Simulation summary

crystal	space group	system	theory	remark	top optical phonon [cm⁻¹]	expt.
ScIn3N4	Pm-3m	-2.4% uniaxial strain along [111]	PET-MAD-S 1.6 (machine-learned potential)	without LO-TO splitting	518	-
β-silicon nitride	-	-1.2% equibiaxial strain in (0001)	PBEsol	without LO-TO splitting	1060	unstrained Si3N4 (P63/m): highest zone-centre phonon = 1047 cm⁻¹ (Raman)
TiNb3Ru4	Cmmm	-	SevenNet-l3i5 (machine-learned potential)	without LO-TO splitting	208	-
Nb2FePt3	R-3m	-	MACE-MPA-0 (machine-learned potential)	not the ground state; without LO-TO splitting	300	-
MoSSe	-	freestanding sheet, biaxial in-plane strain ε = -1%	PBE	without LO-TO splitting	433	-
ordered Hf0.5Ti0.5N	P4/mmm	-	PET-MAD-S 1.6 (machine-learned potential)	without LO-TO splitting	545	-
purple plague (AuAl2)	Fm-3m	+0.5% uniaxial strain along [111]	EAM (force field)	without LO-TO splitting	196	-
tantalum ditelluride (TaTe2)	-	freestanding sheet, biaxial in-plane strain ε = +3%	LDA	without LO-TO splitting	197	-
Sr2Ti2P2OF2	I4/mmm	-	SevenNet-0 (machine-learned potential)	without LO-TO splitting	438	-
MgZn5Se3Te3	P3m1	+2.25% shear strain between [11-20] and [0001]	PBEsol	without LO-TO splitting	282	-
titanium(III) oxide (Ti2O3)	R-3c	-	PW91	without LO-TO splitting	534	highest zone-centre phonon = 564 cm⁻¹ (298 K, Eg mode, Raman)
CdB4Si	Pmmm	-	PET-MAD-S 1.6 (machine-learned potential)	without LO-TO splitting	845	-